Simulation summary

According to DFT-PBEsol, Mg2 Mn1 S8 Sc3 [R$\bar{3}$m] (at a pressure of 1 GPa) has a density of states within about 0.4 eV of the Fermi energy of 0.162 states/eV per atom, a spin polarization near E$_{F}$ of 74.22 % and a highest spin moment of any atom of 3.591 μ_B.

At the PET-OMat-S (machine-learned potential) level, Mn4 Nb1 Ti3 [Pmmm] shows a mean atomic volume of 14 Å3/atom.

According to LAK, strontium digallide (SrGa$_{2}$) [P6/mmm] has a calculated energy band gap of 0.0 eV.

At the optB88-vdW level, Ca4 Ga1 Ni4 [C2/m] shows a density of states within about 0.2 eV of the Fermi energy of 0.556 states/eV per atom.

At the DFT-PBEsol level, F6 Mn2 Sr1 [P$\bar{3}$1m] shows a formation energy from the elements of -2.8 eV atom⁻¹.

At the DFT-HSE06 level, Au1 Ru1 Ti4 [P4/mmm] (remark: doubtful: it includes the strain energy of another functional's geometry) shows a formation energy from the elements of -0.5 eV atom⁻¹.

According to r2SCAN+D3(BJ), H1 S1 Sc1 Se1 [Cmc2$_{1}$] has a strong-absorption edge at α = 10 × 10⁴ cm⁻¹ of 2.478 eV, a R(589 nm) of 23.52 %, a real refractive index (589 nm) of 2.875, a real refractive index (193 nm) of 1.663 and an Im(ñ) at 193 nm of 1.180.

According to DFT-r2SCAN, Ag1 Ba1 Bi1 Sr1 [F$\bar{4}$3m] ((111) plane strained biaxially by +1%) has a cell parameter a of 8.267 angstrom, a calculated density of 6.370 g/cm³, a mean nearest-neighbor separation of 3.529 angstrom, a minimum distance from Sr to its nearest neighbors of 3.516 angstrom, a longest Sr bond length in the first coordination shell of 3.601 angstrom and a perpendicular strain ε$_{⊥}$ along the (111) normal of -0.748 %.

According to DFT-r2SCAN, Zr2PdMn3Al2 [P3m1] (-0.8% biaxial strain in the (10-10) plane) (remark: doubtful) has a mean atomic volume of 17 Å3/atom.

According to DFT-PBEsol, perovskite thallium manganese fluoride (ε_[001] = -1%, uniaxial) has a total magnetic moment per atom of 0.0 μB/atom.

At the HISS level, Ba2MnP2O8 [C2/m] (+0.8% biaxial strain in the (001) plane) shows a calculated energy band gap of 4.6 eV.

At the optB86b-vdW level, Ge2 H7 N3 O2 [P$\bar{1}$] (remark: doubtful) shows a reciprocal of the direction-averaged inverse hole effective mass of 2.907 m_0.

According to DFT-PBEsol, TiRuIr2Si5 [P3m1] has a calculated energy band gap of 0.0 eV.

At the rVV10 level, C$_{18}$H$_{12}$AgS$_{12}$ [P$\bar{1}$] shows a density of states within about 0.4 eV of the Fermi energy of 0.139 states/eV per atom, an isotropic shear modulus μ (Hill approximation) of 8.63 GPa, an aggregate Young's modulus Y (VRH) of 22.51 GPa and a Poisson's ratio (Voigt–Reuss–Hill average) of 0.305.

According to DFT-r2SCAN, C8 Cr1 Ta4 W1 Zr2 [P$\bar{1}$] ((001) plane strained biaxially by -1.5%) has a cell parameter a of 5.412 angstrom, a b-axis lattice constant of 6.241 angstrom, a unit-cell edge length c of 6.359 angstrom, a calculated density of 11.64 g/cm³, a mean nearest-neighbor separation of 2.175 angstrom and a minimum distance from Ta to its nearest neighbors of 2.141 angstrom.

Experimentally, unstrained SiO2 (P42/mnm) has an optical gap of 8.75 eV (single crystal, 290 K, optical absorption threshold). At the DFT-HSE06 level, coesite (SiO2) [C2/c] (-0.8% biaxial strain in the (010) plane) shows a calculated minimum direct energy gap of 7.928 eV, a strain energy E$_{s}$ of 1.438 meV per atom and an average in-plane stress (σ$_{xx}$ + σ$_{yy}$)/2 (tensile > 0) of -2.174 GPa.

At the HISS level, Al4 Co1 Cu2 [C2/m] (+3% biaxial strain in (001), no Poisson relaxation) shows a density of states within about 0.2 eV of the Fermi energy of 0.305 states/eV per atom, a strain energy E$_{s}$ of 18.55 meV per atom and an average in-plane stress (σ$_{xx}$ + σ$_{yy}$)/2 (tensile > 0) of 6.827 GPa.

According to HISS+SOC, Al1 As1 S1 Se3 [P1] has an electron effective mass of 0.58 m_0.

At the DFT-r2SCAN level, Ag1 Au4 Ba2 Sb3 [P$\bar{4}$m2] (ε_[110] = +0.75%, uniaxial) shows an average transverse strain of -0.283 %.

At the DFT-r2SCAN level, Au2 Cu1 In4 [C2/m] (at a pressure of 1 GPa) shows a density of states within about 0.2 eV of the Fermi energy of 0.358 states/eV per atom.

At the DFT-PBEsol level, Hg1 Pb2 S4 Sn1 [R$\bar{3}$m] (remark: doubtful: the gap is so narrow that the bands may be inverted) shows an electron effective mass of 0.15 m_0.

According to DFT-HSE06, Ca2TaO4 [I4/mmm] has a density of states within about 0.2 eV of the Fermi energy of 0.275 states/eV per atom.

According to DFT-HSE06, Cd4 S2 Se1 Te1 [I$\bar{4}$2m] has an energy per atom referenced to the P$\bar{4}$m2 atomic arrangement of -3.438 meV per atom.

At the DFT-r2SCAN level, Pb2 S1 Se3 Sn2 [P3m1] (remark: doubtful) shows an electron effective mass of 0.66 m_0.